| Formula | Space group | Theory | Result | expt. |
|---|---|---|---|---|
| KCN | Pmmn | DFT-PBE | effective isotropic shear modulus μ 5.31 GPa; Young's modulus of a randomly oriented polycrystal 14.3 GPa; isotropic Poisson's ratio 0.343 | - |
| Ca4GdO(BO3)3 | Cm | RPBE | effective isotropic shear modulus μ 40.1 GPa; Young's modulus of a randomly oriented polycrystal 104 GPa; isotropic Poisson's ratio 0.299; elastic constant C<sub>11</sub> 146 GPa; elastic constant C<sub>12</sub> 53.4 GPa; elastic constant C<sub>13</sub> 61.7 GPa | - |
| γ′-trinickel aluminide | Pm-3m, no. 221 | r2SCAN+D4 | effective isotropic shear modulus μ 105 GPa; Young's modulus of a randomly oriented polycrystal 269 GPa; isotropic Poisson's ratio 0.285; elastic constant C<sub>11</sub> 283 GPa; elastic constant C<sub>12</sub> 171 GPa; elastic constant C<sub>13</sub> 171 GPa | shear modulus 77.3 GPa (L1_2), Young's modulus 203.1 GPa (cubic L12, ceramic, 300 K), Poisson's ratio 0.308 (γ', polycrystalline average), C11 224 GPa (single crystal), C12 147.9 GPa (single crystal, 300 K) |
| rock-salt YSb | Fm-3m | DFT-PBE | effective isotropic shear modulus μ 35.5 GPa; Young's modulus of a randomly oriented polycrystal 89.1 GPa; isotropic Poisson's ratio 0.254; elastic constant C<sub>11</sub> 146 GPa; elastic constant C<sub>12</sub> 17.9 GPa; elastic constant C<sub>13</sub> 17.9 GPa | - |
| Fe3Al | Fm-3m | vdW-DF3-opt2 | effective isotropic shear modulus μ 81.1 GPa; Young's modulus of a randomly oriented polycrystal 213 GPa; isotropic Poisson's ratio 0.310; elastic constant C<sub>11</sub> 230 GPa; elastic constant C<sub>12</sub> 165 GPa; elastic constant C<sub>13</sub> 165 GPa | Young's modulus 141 GPa, C11 170.99 GPa (DO3), C12 131 GPa (298 K) |
| lutetium manganite | P6<sub>3</sub>cm, no. 185 | r2SCAN0 | effective isotropic shear modulus μ 88.1 GPa; Young's modulus of a randomly oriented polycrystal 229 GPa; isotropic Poisson's ratio 0.297; elastic constant C<sub>11</sub> 259 GPa; elastic constant C<sub>12</sub> 132 GPa; elastic constant C<sub>13</sub> 139 GPa | - |
| β-lead(II) fluoride | - | r2SCANh | effective isotropic shear modulus μ 25.3 GPa; Young's modulus of a randomly oriented polycrystal 68.6 GPa; isotropic Poisson's ratio 0.354; elastic constant C<sub>11</sub> 115 GPa; elastic constant C<sub>12</sub> 59.8 GPa; elastic constant C<sub>13</sub> 59.8 GPa | shear modulus 22.7 GPa (β), Young's modulus 60.6 GPa (β), Poisson's ratio 0.333 (fluorite, single crystal, 300 K, Hill average of single-crystal constants, ultrasonic pulse), C11 88.8 GPa (cubic, single crystal, 300 K), C12 46.63 GPa (cubic, single crystal, 298 K) |
| cubic magnesium stannide | - | vdW-DF2 | effective isotropic shear modulus μ 22.7 GPa; Young's modulus of a randomly oriented polycrystal 55.5 GPa; isotropic Poisson's ratio 0.221; elastic constant C<sub>11</sub> 57.3 GPa; elastic constant C<sub>12</sub> 21.2 GPa; elastic constant C<sub>13</sub> 21.2 GPa | shear modulus 34.2 GPa (Voigt average from measured stiffnesses), C11 82 GPa, C12 20.8 GPa (sound velocities) |
| TlSe-type thallium indium diselenide | - | r2SCAN0 | effective isotropic shear modulus μ 14.7 GPa; Young's modulus of a randomly oriented polycrystal 37.8 GPa; isotropic Poisson's ratio 0.280; elastic constant C<sub>11</sub> 44.7 GPa; elastic constant C<sub>12</sub> 16.4 GPa; elastic constant C<sub>13</sub> 14.6 GPa | C11 42.11 GPa (single crystal, ultrasonic pulse-echo overlap), C12 12.59 GPa (single crystal, ultrasonic pulse-echo overlap), C13 8.93 GPa (single crystal, ultrasonic pulse-echo overlap) |
| rhombohedral Bi2Se3 | R-3m | optB86b-vdW | effective isotropic shear modulus μ 21.4 GPa; Young's modulus of a randomly oriented polycrystal 53.2 GPa; isotropic Poisson's ratio 0.245; elastic constant C<sub>11</sub> 82.3 GPa; elastic constant C<sub>12</sub> 23.2 GPa; elastic constant C<sub>13</sub> 21.7 GPa | Bi2Se3 (R-3m): Young's modulus 58.6 GPa (thin film on sapphire, approximate value) |
| B1 silver bromide | - | B3LYP | effective isotropic shear modulus μ 8.12 GPa; Young's modulus of a randomly oriented polycrystal 22.5 GPa; isotropic Poisson's ratio 0.387; elastic constant C<sub>11</sub> 41.7 GPa; elastic constant C<sub>12</sub> 28.8 GPa; elastic constant C<sub>13</sub> 28.8 GPa | shear modulus 8.7 GPa (treated as isotropic solid), Young's modulus 25.3 GPa, Poisson's ratio 0.399, C11 56.3 GPa (bromyrite, single crystal, 299 K), C12 33 GPa (single crystal, 293 K, ultrasonic) |
| V | Im-3m | LAK | effective isotropic shear modulus μ 61.0 GPa; Young's modulus of a randomly oriented polycrystal 159 GPa; isotropic Poisson's ratio 0.303; elastic constant C<sub>11</sub> 215 GPa; elastic constant C<sub>12</sub> 94.5 GPa; elastic constant C<sub>13</sub> 94.5 GPa | shear modulus 46.4 GPa, Young's modulus 127.6 GPa (isotropic), Poisson's ratio 0.36 (293 K), C11 229 GPa (bcc), C12 119 GPa (bcc) |
| wurtzite-derived beryllium silicon nitride | - | SCAN | effective isotropic shear modulus μ 190 GPa; Young's modulus of a randomly oriented polycrystal 450 GPa; isotropic Poisson's ratio 0.184; elastic constant C<sub>11</sub> 532 GPa; elastic constant C<sub>12</sub> 124 GPa; elastic constant C<sub>13</sub> 78.5 GPa | - |
| pyrochlore yttrium dititanate | - | MS2 | effective isotropic shear modulus μ 109 GPa; Young's modulus of a randomly oriented polycrystal 277 GPa; isotropic Poisson's ratio 0.270; elastic constant C<sub>11</sub> 356 GPa; elastic constant C<sub>12</sub> 123 GPa; elastic constant C<sub>13</sub> 123 GPa | C11 329.5 GPa (single crystal, resonant ultrasound spectroscopy) |
| β-silver iodide | P6<sub>3</sub>mc, no. 186 | BLYP | effective isotropic shear modulus μ 6.17 GPa; Young's modulus of a randomly oriented polycrystal 16.8 GPa; isotropic Poisson's ratio 0.363; elastic constant C<sub>11</sub> 29.1 GPa; elastic constant C<sub>12</sub> 17.5 GPa; elastic constant C<sub>13</sub> 14.5 GPa | shear modulus 4.4 GPa (β), Young's modulus 12 GPa (β), Poisson's ratio 0.4 (β), C11 29.3 GPa (β, single crystal, 298 K, constant electric field), C12 21.3 GPa (295 K), C13 19.6 GPa (wurtzite, 298 K) |
| δ-titanium nitride | - | r2SCAN+rVV10 | effective isotropic shear modulus μ 206 GPa; Young's modulus of a randomly oriented polycrystal 503 GPa; isotropic Poisson's ratio 0.223; elastic constant C<sub>11</sub> 638 GPa; elastic constant C<sub>12</sub> 135 GPa; elastic constant C<sub>13</sub> 135 GPa | shear modulus 176.2 GPa, Young's modulus 345 GPa, Poisson's ratio 0.19 (polycrystal, 298 K), C11 631 GPa (cubic), C12 165 GPa (cubic) |